MgCd3S4 in P3m1, +3% axial strain along [0001] at fixed cross-section / DFT-r2SCAN / static k value 8.5
BaBeSbH in P3m1 / DFT-PBEsol / static k value 14.4
Cd2Zn3S2Se3 in Imm2, -0.75% strain applied along the [010] axis / DFT-PBEsol (remark: doubtful) / static k value 10.4
Ga2O3 in R-3, at 3 GPa / DFT-PBEsol / static k value 14.3 [measured: Ga2O3 (C2/m) at ambient pressure: static permittivity 10 (approximate)]
wurtz-stannite Ag2CdSiS4, biaxial ε_∥ = +2.4%, (010) plane / DFT-r2SCAN / static k value 9.1
K2YO6Cl in Fm-3m / DFT-r2SCAN / static k value 22.6
K2Ba2BiSb in P-4m2, biaxial ε_∥ = -0.75%, (100) plane / DFT-PBEsol (remark: doubtful) / static k value 10.0
rock-salt barium oxide, at p = 2 GPa / DFT (LDA) / static k value 74.3 [measured: BaO (Fm-3m) at ambient pressure: static permittivity 34 (dielectric measurement up to radio frequencies)]
chalcopyrite CuBSe2 in I-42d, under biaxial strain of +1.5% in the (001) plane, other dimensions fixed / r²SCAN+D3(BJ) / static k value 10.0
Ba2InO3Br in P4/nmm, biaxial ε_∥ = -1%, (001) plane / DFT-PBEsol / static k value 22.7
YLuO3 in Pnma, biaxial ε_∥ = +4.5%, (001) plane / DFT-r2SCAN / static k value 34.0
Be2PN3 in Cmc2_1, at p = 2.5 GPa / DFT-PBEsol / static k value 8.8
Li2NaTaS4 in P-42m / DFT-r2SCAN / static k value 3.6
MgCd2Zn2S5 in Imm2 / DFT-PBEsol / static k value 8.9
Mg4Zn2GeO8 in I4/mmm / DFT-PBEsol / static k value 11.7
BeZnTeSe in Pmc21 / DFT-r2SCAN / static k value 9.1
RaBaSe2 in R-3m / DFT-PBEsol / static k value 13.8
potassium orthovanadate in I-42m, biaxial ε_∥ = +1%, (001) plane / DFT-PBEsol / static k value 6.6
In2LuAlS6 in R3, at the lattice parameters of Y2LuAlS6 / DFT-r2SCAN / static k value 21.2
CaAl2Ge2O8 in P-3 / DFT-PBEsol / static k value 7.8
ScInN2 in R3m / DFT-PBEsol / static k value 12.6
RbAcTe2 in P63/mmc, on the lattice of CsAcTe2 / DFT-r2SCAN / static k value 11.9
cadmium metatantalate in C2/m / DFT-r2SCAN / static k value 14.3
CdMg2Se3 in Immm / DFT-r2SCAN / static k value 23.1